compound  symmetry  case  functional  remark  result  measured
PbFI/Bi2Te2Se heterobilayer  -  -  r2SCAN+rVV10  -  interfacial dipole -0.075 eV  -
orthorhombic Lu3BC3  #63  -  r2SCAN + spin-orbit coupling  The undoped crystal's own electrons and holes change the coefficient by 10 μV/K or more up to 10²¹ per cm³ at 300 K, up to 10²¹ at 600 K and up to 10²¹ at 900 K, and the second set's often at heavier doping and lower temperature too. Those values, of which some even have their sign reversed, hang on the overlap, and on giving electrons and holes the same relaxation time. r2SCAN can close a real gap  900 K thermoelectric power (TEP) without doping -6 μV K⁻¹  -
trigonal cobalt(III) fluoride  #152  -  r2SCAN+U  -  V/N 13.8 Å3/atom  CoF3 (R-3c): volume 12.09 Å³/atom (diffraction)
tetragonal Mn2Co4Zn2C  #139  -  r2SCAN + spin-orbit coupling  -  MAE/V -0.47 MJ/m³; magnetocrystalline anisotropy (MCA) -0.049 meV per magnetic atom  -
monoclinic Ag2SiS3  #14  -  r2SCAN + spin-orbit coupling  -  intrinsic thermopower along the most conductive direction at 900 K -907 μV K⁻¹; intrinsic S at T = 900 K along the principal axis with the second-largest σ -907 μV K⁻¹; intrinsic thermopower along the third most conductive direction at 900 K -886 μV K⁻¹  -
orthorhombic CsLuFeS3  #63  -  r2SCAN+rVV10 shifted to the HSE06 gap  -  α_direct at λ = 589 nm 13 per μm  -
Sn3As2Te2S4  R-3m  holes  r2SCAN + spin-orbit coupling  The undoped crystal's own electrons and holes change the coefficient by 10 μV/K or more up to 10¹⁸ per cm³ at 300 K, up to 10¹⁹ at 600 K and up to 10²⁰ at 900 K, and the second set's often at heavier doping and lower temperature too. Those values hang on the gap, and on giving electrons and holes the same relaxation time. r2SCAN usually makes a gap too narrow. HSE06 gives these bands a gap of 0.18 eV  Seebeck coefficient S at T = 300 K and doping concentration 1e+21 cm⁻³ 40 μV K⁻¹  -
tetragonal CmSiO4  #141  -  HSE06 hybrid DFT  -  theoretical energy gap 0.26 eV  -
orthorhombic Cs2Zn3S4  #72  electrons as charge carriers  HSE06 + spin-orbit coupling  -  Seebeck coefficient S at T = 900 K and doping concentration 1e+21 cm⁻³ -75 μV K⁻¹  -
monoclinic ordered Cd0.5Zn0.5S  #8  -  r2SCAN meta-GGA  -  Cd RMS displacement per axis at 0 K 0.045 angstrom; Zn RMS displacement per axis at 0 K 0.049 angstrom; S RMS displacement per axis at 0 K 0.051 angstrom  -
monoclinic Co3Cr3Te2O16  #8  -  r2SCAN+U shifted to the HSE06 gap  -  theoretical onset–gap separation (E_onset − E_gap) 0.32 eV; α_direct at λ = 589 nm 8.7 per μm; maximum theoretical PV efficiency for a 0.5-micrometer-thick absorber (direct absorption only) 22.9 %  -
orthorhombic MnAgZn3  #63  -  r2SCAN + spin-orbit coupling  -  MAE/V 0.15 MJ/m³; magnetocrystalline anisotropy (MCA) 0.068 meV per magnetic atom  -
BaHf(PO4)2  P-3  at 300 K  r2SCAN meta-GGA  -  intragrain lattice thermal conductivity along c for a grain size of 100 nm 1.1 W/m·K  -
cubic ordered GaSb0.25As0.75  #215  vacant As site (Vac_As)  HSE06 hybrid DFT  -  ε(1+/1−) − E_v 0.33 eV; E_c − ε(1+/1−) 0.53 eV  -
ScNb3(PO4)6  R3  at 300 K  r2SCAN meta-GGA  -  κ_ph ∥ a 2.0 W/m·K; b-axis lattice thermal conductivity 2.0 W/m·K; κ_L,c 1.7 W/m·K  -
β-magnesium molybdate  -  absolute temperature 300 K  r2SCAN meta-GGA  -  wavenumber below which vibrational modes carry 90% of the heat current 241 cm-1  -